Simulation summary

We ran r²SCAN+D3(BJ) on triclinic C12H12Br2Cl2AgN2 (P-1) and found that its cell volume per atom is 12.3 A^3/atom.
When monoclinic Mg3AsCl3 (Pm) is calculated with PET-OMAD-S (machine-learned potential), the cell volume per atom is 28.4 A^3/atom.
When Ti2AlC MAX phase (P63/mmc) is calculated with SevenNet-0 (machine-learned potential), the cell volume per atom is 14.0 A^3/atom.
When tetragonal Ta3PdNi2 (P4/mmm) is calculated with SOGGA11, the cell volume per atom is 15.4 A^3/atom.
When monoclinic Si6Sn5 (C2/c) is calculated with PET-OMat-S (machine-learned potential), the cell volume per atom is 22.4 A^3/atom.
We ran MACE-MPA-0+D3(BJ) (machine-learned potential) on CO2 (Pnma) (at 2 GPa) (remark: doubtful: it relaxed to a cell whose proportions differ from the given one's by over 8%) and found that its cell volume per atom is 14.0 A^3/atom. In experiments on CO2 (Pa-3) at ambient pressure, the volume is 14.82 Å³/atom (150 K, diffraction).
When tetragonal Ag9Au (P4/m) is calculated with GFN1-xTB (tight binding), the cell volume per atom is 19.0 A^3/atom.
We ran r2SCAN on rhombohedral HfTiFe3Sb2 (R3m) and found that its cell volume per atom is 15.4 A^3/atom.
We ran r2SCAN on rhombohedral ScInN2 (R-3m) and found that its cell volume per atom is 12.1 A^3/atom.
When trigonal Zn2Hg2SSe3 (P3m1) (+1.6% biaxial strain parallel to (0001)) is calculated with PBEsol+U, the cell volume per atom is 24.8 A^3/atom.
When Te (Pm-3m) (at 3 GPa) is calculated with PBEsol, the cell volume per atom is 29.9 A^3/atom. As measured, Te (P3121) at ambient pressure has a volume of 34.00 Å³/atom (diffraction).
We ran r2SCAN on BaNiCu2 (R-3m) and found that its cell volume per atom is 20.6 A^3/atom.